Calculated properties

orthorhombic Ni₃Al [Pmmn] | r²SCAN+rVV10 | energy of formation -0.37 eV/atom; vs expt.: Ni3Al (Pm-3m): formation enthalpy = -162 kJ/mol (solution calorimetry)
PdAu2Sn2 [C2/c] | HISS (remark: doubtful) | density of states within about 0.2 eV of the Fermi level 0.289 states/eV per atom
orthorhombic Sc₅Si₂Sb [Fmmm], neutral Sc vacancy (V_Sc) (4-fold site), 32-atom simulation cell | GGA-PBEsol | density of states within about 0.4 eV of the Fermi level 1.112 states/eV per atom
monoclinic ordered Sn₀.₂₅Ge₀.₇₅ [C2/m], neutral antisite Sn on the Ge sublattice (Sn_Ge) (site 6 of 6), 32-atom simulation cell | HSE06 | calculated gap between filled and empty levels 0.080 eV
tetragonal Au₂GaSb [I4̄2d], (110)-oriented surface, 9.6 Å thick | HISS (remark: doubtful: it includes the strain energy of another functional's geometry) | surface energy 0.46 J/m2
tetragonal KNaCdSnS₄ [I4̄], substitutional Ga on the Cd site (Ga_Cd), substituted fraction x = 1/4 | HSE06 | substitution energy 1.43 eV
trigonal AgZn₇Ga₄ [P3̄m1], neutral Ga vacancy (V_Ga) (site 2 of 2), 48-atom simulation cell | HSE03 | density of states within about 0.4 eV of the Fermi level 0.284 states/eV per atom
monoclinic FeAsSe [P2₁/c], (100)-oriented surface, 10.7 Å thick | r²SCAN+rVV10 | calculated smallest direct gap 0.359 eV; vs expt.: bulk FeAsSe (arsenopyrite type, P21/c): band gap = 0.6 eV (ceramic, thermal gap, from data at 600-900 K, resistivity versus temperature)